- Cs₂LiRhF₆ (space group #164), uniaxial [112̄0] strain of +1%: r2SCAN volume per atom 17.2 Å^3/atom
- Hf₄FeCu₃ (space group #47): mBEEF DOS within ~0.2 eV of E_F 0.886 states/eV per atom
- NaLi₂MoO₄ (space group #113): PBEsol E_form -1.62 eV/atom
- dhcp Al: LDA volume per atom 15.9 Å^3/atom [experiment: Al (Fm-3m): volume 16.41 Å³/atom (diffraction)]
- Hf6NiGa2 (space group P-62m): LDA DOS within ~0.2 eV of E_F 1.069 states/eV per atom
- TiIr (space group Pm-3m), at 12 GPa: SevenNet-0 (machine-learned potential) volume per atom 14.5 Å^3/atom [experiment: TiIr (P4/mmm) at ambient pressure: volume 15.21 Å³/atom (diffraction)]
- fcc Ir (space group #225), [110], [001] shear strain component = +3%: HSE06 calculated electronic band gap 0.00 eV [experiment: unstrained Ir (fcc, Fm-3m): band gap 0 eV (a metal, no gap)]
- Sn₂Cd₃SeTe₄ (space group #107): HSE06 (remark: doubtful: it includes the strain energy of another functional's geometry) E_form -0.36 eV/atom
- Sc₄SeS₂ (space group #166): SevenNet-0 (machine-learned potential) volume per atom 20.7 Å^3/atom
- CsCoC4O4 (space group I-4), -0.5% biaxial strain in the (001) plane: DD-r2SCANH calculated electronic band gap 6.72 eV
- Mn₂Pd₃Al (space group #99), spins antiparallel between neighbouring (101) planes: PBEsol volume per atom 14.1 Å^3/atom
- SnAsS₃ (space group #12): vdW-DF-cx calculated electronic band gap 0.88 eV
- CH₈N₄O₄S (space group #2), at p = 1 GPa: HSE06+D3(BJ) (remark: doubtful) reciprocal of the direction-averaged inverse hole effective mass 4.669 m_0
- Ni₇PtSn₈ (space group #164), uniaxial [11̄00] strain of -1.5%: r2SCAN calculated electronic band gap 0.00 eV
- BaZnPb₂ (space group #139), uniaxial [110] strain of +1%: MACE-MPA-0 (machine-learned potential) energy difference ΔE with respect to the unstrained lattice 0.293 meV atom⁻¹, tension-positive uniaxial stress 0.298 GPa
- Ti2Co4GeAl (space group P4/mmm): MACE-MPA-0 (machine-learned potential) G_H 68.55 GPa, Hill Young's modulus E_H 183.1 GPa, elastic stiffness constant C11 273.5 GPa, elastic stiffness constant C12 118.7 GPa, elastic stiffness constant C13 167.2 GPa, elastic stiffness constant C33 215.3 GPa
- Cs₂InCl₅ (space group #123), uniaxial [100] strain of -1%: r2SCAN (remark: doubtful) reciprocal of the direction-averaged inverse hole effective mass 1.728 m_0
- Li3PO4 (space group Pnma): r2SCAN (remark: doubtful) reciprocal of the direction-averaged inverse hole effective mass 4.016 m_0
- Nb₂Ir₂GaBi (space group #122): HSE12s compression modulus 190 GPa
- Mg₆NiGa₂ (space group #189): SevenNet-l3i5 (machine-learned potential) G_H 15.88 GPa, Hill Young's modulus E_H 43.19 GPa, elastic stiffness constant C11 85.39 GPa, elastic stiffness constant C12 46.02 GPa, elastic stiffness constant C13 44.18 GPa, elastic stiffness constant C33 49.16 GPa
- Fe3As (space group Pm-3n): r2SCAN compression modulus 140 GPa
- ordered Ge₀.₈₇₅Si₀.₁₂₅ (space group #115), +2% [100] uniaxial strain, lateral dimensions fixed: GFN1-xTB (tight binding) energy difference ΔE with respect to the unstrained lattice 3.189 meV atom⁻¹, tension-positive uniaxial stress 2.082 GPa
- Zr2SiGeO8 (space group Pmma): HSE06 calculated electronic band gap 3.15 eV
- Lu₂NiAl₄Si₂ (space group #139): HSE06 calculated electronic band gap 0.00 eV
- NaLiNb₂S₄ (space group #164): HSE06 calculated direct band gap 2.106 eV
- Fe₂WCSn (space group #123), +2% biaxial strain in (001), no Poisson relaxation: HISS DOS within ~0.2 eV of E_F 0.241 states/eV per atom, spin polarization near the Fermi level -67.55 %, largest on-site spin moment 2.637 μB
- ZrV₂C₂ (space group #166): PET-OMAD-S (machine-learned potential) elastic stiffness constant C44 50.47 GPa, VRH Poisson's ratio 0.309, polycrystalline longitudinal sound velocity 6.914 km/s, transverse elastic wave velocity in the polycrystal 3.631 km/s, elastic-constant Debye temperature T_D 536.0 K
- Ge2HfCl7F (space group Cm): r2SCAN+rVV10 E_form -1.67 eV/atom
- ordered TiP₀.₅Sb₀.₅ (space group #194), uniaxial [112̄0] strain of -1%: optB88-vdW DOS within ~0.2 eV of E_F 0.397 states/eV per atom, energy difference ΔE with respect to the unstrained lattice 0.791 meV atom⁻¹, tension-positive uniaxial stress -1.373 GPa
- Fe₂CoPt₂Ni (space group #99): HSE06 (remark: doubtful: the cell isn't fully relaxed) E_form -0.40 eV/atom
- Co₃Pt₃Cu (space group #8), [001], [010] shear strain component = +2.25%: PBEsol magnetic moment 0.91 Bohr magnetons per atom
- Pt₆NiBi (space group #123): PBEsol DOS within ~0.2 eV of E_F 1.379 states/eV per atom, spin polarization near the Fermi level -45.10 %, G_H 50.11 GPa, Hill Young's modulus E_H 139.7 GPa, elastic stiffness constant C11 275.7 GPa, elastic stiffness constant C12 209.6 GPa